Simulation summary

We ran PET-OMat-S (machine-learned potential) on PtFeCo3Ni3 in P4mm (-1.5% biaxial strain in the (001) plane) and found that its mean atomic volume is 11.4 A^3/atom. We ran GGA-PBEsol on NiPtSi2 in Pmn21 (ε_biax = +4.5% in the (010) plane) and found that its first-shell Si bond distance (max.) is 2.838 Å and its strain along the (010) plane normal is -4.188 %. When Fe2PI in R-3m is calculated with GGA-PBE, the magnetic moment is 0.51 μB/atom. We ran r²SCAN on rutile TiO2 in P42/mnm and found that its mean atomic volume is 10.4 A^3/atom. As measured, it has a volume of 10.41 Å³/atom (diffraction). We ran r²SCAN on N2TaW in Pmm2 (ε_biax = +1.5% in the (001) plane) and found that its first-shell W bond distance (max.) is 2.241 Å and its strain along the (001) plane normal is -0.828 %. When HfO8TiZr2 in Pm (ε_biax = -1.2% in the (001) plane) is calculated with GGA-PBEsol, the calculated minimum direct energy gap is 3.027 eV. When In4P2AsSb in R3m (+0.8% biaxial strain in the (0001) plane) is calculated with GGA-PBE, the mean atomic volume is 30.0 A^3/atom. We ran PBE+D3 on Ca2HgGa2O6 in R-3m (remark: doubtful: it includes the strain energy of another functional's geometry) and found that its heat of formation is -1.64 eV per atom. When N8Si5Zr in Pm is calculated with GFN1-xTB (tight binding) (remark: doubtful), the m_e* is 4.71 m_e. We ran vdW-DF-C09 on GeNi4Si3 in R3 and found that its calculated energy gap is 0.00 eV. When GeN8Si4Zr in I-4 is calculated with GGA-PBE, the m_e* is 0.46 m_e. We ran HSE06@PBE on Ga2CS in R3m (+2% uniaxial strain along [0001], other dimensions held) and found that its calculated energy gap is 1.80 eV.